Computed values

DFT (LDA) predicts that Al2TaNbSe8 (space group C2/m) (on the lattice of V2TaNbSe8) has a mean NN distance of 2.460 Å and an average Al-site bond length (6 nearest neighbors) of 2.459 Å.

DFT (LDA) predicts that HfTiSi2C4 (space group P3m1) ((0001) in-plane biaxial strain of +1.5%) has a calculated minimum direct energy gap of 1.026 eV.

DFT (r2SCAN) predicts that In3AlSb4 (space group Cm) ((010) in-plane biaxial strain of +1%) has a unit-cell edge length a of 30.22 Å, a length of lattice vector b of 4.547 Å, a c-axis lattice parameter of 7.981 Å, a mass per unit volume of 5.219 g cm⁻³, a mean NN distance of 2.770 Å and a minimum first-shell distance around Sb of 2.701 Å.

DFT (PBEsol) predicts that GeSi3O8 (space group Cmmm) has a volume of 8.3 Å³ per atom.

DFT (PBE) predicts that CaSn (space group Cmcm) (+2% strain applied along the [001] axis) (remark: doubtful) has an avg. Fermi velocity vF of 3.930 10⁵ m/s.

DFT (PBEsol) predicts that Sn3GeO8 (space group P2) has a unit-cell edge length a of 4.650 Å, a length of lattice vector b of 5.653 Å, a c-axis lattice parameter of 5.140 Å, a mass per unit volume of 6.845 g cm⁻³, a mean NN distance of 1.964 Å and a β (conventional cell) of 91.31 °.

SevenNet-l3i5 (machine-learned potential) predicts that FePt2Ni (space group Pmmm) (remark: without LO-TO splitting) has a top zone-centre optical mode of 223 cm-1.

rSCAN predicts that an isolated sheet of WS2 (uniaxially strained by +1% along a shortest lattice vector) has a minimum optical phonon frequency ω_min at the Γ point (imaginary modes negative) of 293.5 cm-1.

DFT (PBEsol) gives Ga2AlN3 (space group P3m1) ((0001) in-plane biaxial strain of -0.5%) a reciprocal of the direction-averaged inverse hole effective mass of 0.600 mₑ, a total energy per atom referenced to zero strain of 0.813 meV per atom and an avg. in-plane stress (+ = tension) of -2.238 GPa.

DFT (r2SCAN) predicts that VMo3N4 (space group P2/m) has a volume of 9.7 Å³ per atom.

DFT (r2SCAN) gives CuBiSe2 (space group R-3m) a mass per unit volume of 7.970 g cm⁻³, a mean NN distance of 2.762 Å, a unit-cell edge length a of 4.034 Å, a c-axis lattice parameter of 19.09 Å and an average Cu-site bond length (6 nearest neighbors) of 2.697 Å.

DFT (PBEsol) predicts that WTi (space group P21/m) (constrained to the WMo lattice) has a calculated E_gap of 0.00 eV.

WC gives InGaAl2N4 (space group P-42m) (+1.6% strain applied along the [001] axis) a calculated minimum direct energy gap of 1.865 eV.

DFT (r2SCAN) gives Li2BiCoO4 (space group Cm) a largest local spin magnetic moment μ_spin of 2.770 μB.

DFT (PBE) predicts that Fe2CoPd (space group Amm2) has a density of states within about 0.4 eV of the Fermi energy of 0.923 states/eV per atom, a spin polarisation of the electronic states near the Fermi level of -63.39 % and a largest local spin magnetic moment μ_spin of 2.903 μB.

DFT (PBE) gives MnS (space group Cmc21) (-0.75% strain applied along the [100] axis) a magnetic moment per atom of 0.00 μ_B/atom.

DFT (PBE) predicts that Pb3SSe2 (space group Immm) ((001) in-plane biaxial strain of -1.2%) has a largest S–ligand distance in the first coordination shell of 3.041 Å and a (001) out-of-plane strain of 0.889 %.

Stillinger-Weber (force field) predicts that Cd4HgSe5 (space group I-4m2) (remark: without LO-TO splitting) has a top zone-centre optical mode of 257 cm-1.

DFT (PBEsol) predicts that Sn3In (space group Pm-3m) has a calculated E_gap of 0.00 eV.

rVV10 predicts that In2ClI (space group Amm2) ((001) in-plane biaxial strain of +1.2%) has a volume of 35.1 Å³ per atom.

DFT (PBEsol) gives CdHgSTe (space group P3m1) a volume of 29.7 Å³ per atom.

rev-vdW-DF2 gives Re2SSeTe2 (space group P3m1) a density of states within about 0.2 eV of the Fermi energy of 0.748 states/eV per atom.

DFT (PBE) gives TiSnS3Se (space group P3m1) (remark: doubtful: it includes the strain energy of another functional's geometry) a ΔEf of -0.76 eV per atom.

Experiment gives unstrained ZrO2 (monoclinic, P21/c) a smallest direct gap of 5.3 eV (electron energy loss spectroscopy). HSE06@PBE predicts that baddeleyite (ZrO2) (+1% strain applied along the [010] axis) has a calculated minimum direct energy gap of 5.655 eV.